First-principles data

N3 Sc2 Y1 (Immm) was studied in HSE03, where its calculated E_gap equals 0.72 eV.
Within DFT (PBE), a (11-20)-oriented A-type yttria surface (P-3m1) (7.3 Å slab) is found to have a calculated E_gap of 2.72 eV. Experiment gives bulk Y2O3 (Ia-3) a band gap of 5.7 eV.
a (110)-oriented thortveitite-type lutetium pyrosilicate surface (15.9 Å slab) was studied in hybrid DFT (HSE06), where its calculated E_gap equals 5.80 eV. Experiment gives bulk Lu2Si2O7 (C2/m) an optical gap of 7.15 eV (10 K, exciton peak in synchrotron VUV luminescence excitation).
Within DFT (PBE), Sr5Al9 (R-3m) is found to have a calculated E_gap of 0.00 eV.
A film with its surfaces parallel to the (110) planes of Ba1 Mg2 N2 (about 11 Å thick, orientation given in the ordered crystal's axes, with strontium in place of the outermost barium) was studied in DFT (r2SCAN), where its calculated E_gap equals 0.00 eV.
Cd2Zn4S3Te3 (Cm) was studied in DFT (r2SCAN), where its calculated E_gap equals 1.01 eV.
Within DFT (PBEsol), MgCdZnO3 (Cm) is found to have a calculated E_gap of 0.94 eV.
Within DFT (PBEsol), N2 Nb1 Ta1 (C2) is found to have a calculated E_gap of 0.42 eV.
Hf2ZrSi3O12 (P1) was studied in HSE06@PBE, where its calculated E_gap equals 6.48 eV.
The (110) surface of HfZrCN (P4/mmm) (9.2 Å film) was studied in DFT (PBEsol), where its calculated E_gap equals 0.00 eV.
A film with its surfaces parallel to the (110) planes of magnesium oxide (thickness ~8 Å, Ni replacing the outermost Mg atoms) was studied in DFT (LDA), where its calculated E_gap equals 0.00 eV.
Within HSE06@PBE, a (010)-oriented Al4 As3 Sb1 surface (Cm) (10.3 Å slab) is found to have a calculated E_gap of 1.32 eV.
orthorhombic zinc silicon nitride (Pna21) was studied in hybrid DFT (HSE06), where its calculated E_gap equals 4.67 eV.
The (110) surface of B2 YRh (Pm-3m) (4.8 Å film) was studied in DFT (PBEsol), where its calculated E_gap equals 0.00 eV.
Within DFT (PBE), a (010)-oriented Pb3 Se2 Te1 surface (C2/m) (6.7 Å slab) is found to have a calculated E_gap of 0.00 eV.
Within DFT (PBEsol), a (110) film of GaN (about 10 Å thick, with Al for the outermost Ga) is found to have a calculated E_gap of 1.77 eV.